DFT results

tetragonal Ho<sub>14</sub>Ni<sub>3</sub>Ga<sub>3</sub> (space group P4<sub>2</sub>/nmc, tetragonal) by DFT-r2SCAN -> volume 24.7 Å³/atom
monoclinic LiGaNbN<sub>3</sub> (space group P2<sub>1</sub>, monoclinic) by DFT-r2SCAN -> volume 12.2 Å³/atom
Y3Ge7 (space group C2/m) by DFT-r2SCAN -> volume 21.0 Å³/atom
rhombohedral ScHf<sub>2</sub>VMo<sub>2</sub>C<sub>6</sub> (space group R-3m, rhombohedral) by DFT-r2SCAN -> volume 11.0 Å³/atom
TiFe (space group Pm-3m) by DFT-r2SCAN -> volume 12.7 Å³/atom; vs measured: volume 13.18 Å³/atom (diffraction)
trigonal CoCu (space group P-3m1, trigonal) by DFT-r2SCAN -> volume 11.1 Å³/atom
rhombohedral La<sub>2</sub>CuAlO<sub>6</sub> (space group R-3, rhombohedral) by r²SCAN+U -> volume 11.3 Å³/atom
orthorhombic Cd<sub>3</sub>InAsSe<sub>2</sub>S (space group Pmm2, orthorhombic) by DFT-r2SCAN -> volume 27.9 Å³/atom
tetragonal Na<sub>4</sub>Pd<sub>2</sub>O (space group I4/mmm, tetragonal) by DFT-r2SCAN -> volume 16.2 Å³/atom
cubic iron ditelluride (space group Pa-3, cubic) by r²SCAN+rVV10 -> volume 23.6 Å³/atom; vs measured: FeTe2 (Pnnm): volume 21.44 Å³/atom (diffraction)
wolframite-type nickel(II) molybdate (space group P2/c, monoclinic) by r²SCAN+U -> volume 10.6 Å³/atom
tetragonal MgSb<sub>2</sub> (space group I4<sub>1</sub>22, tetragonal) by r²SCAN+rVV10 -> volume 30.7 Å³/atom
GePo (space group P213) by r²SCAN+rVV10 -> volume 29.4 Å³/atom
tetragonal GaGe<sub>2</sub>Si<sub>4</sub>As (space group I-4, tetragonal) by DFT-r2SCAN -> volume 21.4 Å³/atom
rhombohedral BiSbAs<sub>2</sub> (space group R3m, rhombohedral) by r²SCAN+rVV10 -> volume 26.9 Å³/atom
orthorhombic nickel diphosphate (space group Fdd2, orthorhombic) by r²SCAN+U -> volume 10.7 Å³/atom; vs measured: Ni2P2O7 (P21/c): volume 10.71 Å³/atom (diffraction)
orthorhombic Cd<sub>11</sub>Ge<sub>2</sub>Te<sub>11</sub> (space group Pmm2, orthorhombic) by r²SCAN+rVV10 -> volume 33.6 Å³/atom
Na4Li8Sn3Sb (space group R3m) by DFT-r2SCAN -> volume 20.7 Å³/atom
HfTa2As2Se (space group P-6m2) by DFT-r2SCAN -> volume 18.1 Å³/atom
trigonal Na<sub>2</sub>Ni<sub>2</sub>Co<sub>3</sub>AlO<sub>12</sub> (space group P31m, trigonal) by DFT-r2SCAN -> volume 10.1 Å³/atom
CuSc2InS4 (space group R3m) by DFT-r2SCAN -> volume 20.5 Å³/atom
Rb3As9P2 (space group Pbcn) by r²SCAN+rVV10 -> volume 31.9 Å³/atom
tetragonal Ag<sub>6</sub>GeO<sub>4</sub>(SO<sub>4</sub>) (space group I4<sub>1</sub>/amd, tetragonal) by r²SCAN+rVV10 -> volume 13.7 Å³/atom; vs measured: volume 14.42 Å³/atom (diffraction)
tetragonal Ir<sub>2</sub>FeSn (space group P4/mmm, tetragonal) by DFT-r2SCAN -> volume 15.2 Å³/atom